Computed values

formula; symmetry; system; theory; remark; result; observed
Sn3Ge3Se2STe3; Cm; -; r2SCAN meta-GGA; doubtful; electron effective mass 0.23 electron masses; -
Ag1 Se2 Y1; P3m1; (112̄0) surface, slab thickness = 4.1 Å; HSE06@PBE; -; computed smallest direct gap 3.074 eV; -
Sc2TiSiO7; Cm; (010) surface, 4.3 Å film; HSE06 hybrid DFT; -; computed smallest direct gap 5.044 eV; -
ordered W₀.₅Mo₀.₅Se₁.₇₅Te₀.₂₅; Pm; two-dimensional structure, 2 layers thick; PBE+D3(BJ); doubtful; ionization energy 5.09 eV; -
Mo1 Si6 W2; C222; (001) surface, slab thickness = 13.2 Å; DFT (PBEsol); -; work function 4.33 eV; -
HfSiO4; I41/amd; neutral Si vacancy, 36-atom cell, from the pure elements; AM05; doubtful: it includes the strain energy of another functional's geometry; formation energy 15.21 eV; -
Ta2O5; Cmmm; (110) surface, 11.0 Å film; SCAN; doubtful: it includes the strain energy of another functional's geometry; surface energy 0.71 J/m²; -
pyrite iridium ditelluride; -; (001) surface, slab thickness = 9.8 Å; vdW-DF-cx; doubtful: it includes the strain energy of another functional's geometry; surface energy 0.82 J/m²; -
B20 MnSi; P213; (001) surface, 9.0 Å film; DFT (PBE); -; "density of states within about 0.2 eV of the Fermi level 0.547 states/eV per atom; spin polarisation near the Fermi level -37.22 %; largest spin moment on one atom 2.730 μB"; -
As2 In6 P3 Sb1; P31m; S replacing P, 1 out of 9; r2SCAN meta-GGA; doubtful: it includes the strain energy of another functional's geometry; substitution energy -0.09 eV; -
Pt1 S4 Sn1; C2/m; two-dimensional structure, 2 layers thick; HSE06@PBE; -; electron affinity 4.59 eV; -
B3 Ga2 In1 N3 P3; P31m; -; DFT (PBE); -; volume 12.7 Å³ per atom; -
Cs4NBr; P-43m; -; r2SCAN meta-GGA; -; volume 69.2 Å³ per atom; -
ordered Mg₀.₅Cd₀.₅SO₄; Amm2; -; MACE-MPA-0 (machine-learned potential); -; elastic Debye temperature 406.6 K; -
TiSi; -; (100) film, about 11 Å thick, with Zr for the outermost Ti; DFT (PBEsol); -; work function 3.51 eV; -
GaS; R-3m; sheet, 1 layer; r2SCAN+rVV10; -; ionization energy 6.45 eV; GaS (P63/mmc): ionisation energy 6.5 eV (ultraviolet photoemission in ultrahigh vacuum)